PET-MAD-S 1.6 (machine-learned potential) gives HgZnSe2 in R-3m (on the lattice of PbZnSe2) a lowest zone-center optical phonon frequency (negative if imaginary) of -92.91 cm-1.

PBE predicts that calcite-type scandium orthoborate has a lattice parameter a of 4.791 angstrom, a lattice parameter c of 15.45 angstrom, a mass density of 3.367 g/cc, an average distance from each atom to its closest neighbor of 1.538 angstrom, a smallest first-neighbour distance of boron of 1.387 angstrom and a d_max from B to its first coordination shell of 1.387 angstrom. Experiment gives it a = 4.754, c = 15.277 Å (powder, X-ray diffraction at ambient conditions) and a density of 3.47 g/cm³ (calcite, X-ray).

LDA gives Nb3HfSe8 in P-4m2 (pressure: 1 GPa) a V/N of 20.8 Å^3/atom.

GW (G₀W₀@PBEsol) predicts that alpha-cristobalite silicon(IV) oxide in P4_12_12 (pressure: 6 GPa) has a calculated smallest valence-to-conduction band gap at the same k-point of 8.975 eV. Experiment gives SiO2 (P42/mnm) at ambient pressure an optical gap of 8.75 eV (single crystal, 290 K, optical absorption threshold).

PBE gives beta-trisilicon tetranitride (uniaxial ε_[0001] = +2.25%, ε_⊥ = 0) (remark: without LO-TO splitting) a highest optical phonon frequency at Γ of 999 cm-1. As measured, unstrained Si3N4 (P63/m) has a highest zone-centre phonon of 1047 cm⁻¹ (Raman).

PBEsol predicts that Mn2P2O7 (dimanganese diphosphate) in C2/m (initial space group C2/m) (remark: doubtful: it includes the strain energy of another functional's geometry) has an enthalpy of formation of -2.03 eV atom⁻¹.

AM05 gives MoTiN2 in P3m1 a V/N of 9.6 Å^3/atom.

r2SCAN predicts that CdMn5O8 in F222 has a magnetic moment of 0.36 Bohr magnetons per atom.

PBEsol predicts that FeSO4 in Pnma (+3% uniaxial strain along [001], other dimensions held) has an average distance from each atom to its closest neighbor of 1.572 angstrom, a smallest first-neighbour distance of sulfur of 1.477 angstrom and a d_max from S to its first coordination shell of 1.514 angstrom.

LDA gives wurtzite zinc monoselenide in P6_3mc a calculated smallest valence-to-conduction band gap at the same k-point of 1.326 eV. Measurements on ZnSe (P63mc) find a band gap of 2.8 eV (wurtzite).

B3LYP predicts that ordered In0.5Ga0.5Se0.5Te0.5 in P-3m1 (-1% (0001) biaxial strain) has a calculated smallest valence-to-conduction band gap at the same k-point of 1.079 eV.

rev-vdW-DF2 predicts that an isolated sheet of GaS (gallium monosulfide) has an average electron effective mass of 0.21 m₀.

PBEsol gives Ni3Si (trinickel silicide) in Fm-3m an average Fermi velocity of 4.643 10⁵ m/s.

MACE-MPA-0 (machine-learned potential) predicts that V2NbSi6 in C222 has a lowest zone-center optical phonon frequency (negative if imaginary) of 178.8 cm-1.

LDA gives SnPbO2 in Pma2 an average electron effective mass of 0.32 m₀.

PBEsol gives PtCu4 in R-3m (+0.5% biaxial strain in the (0001) plane) a V/N of 12.4 Å^3/atom.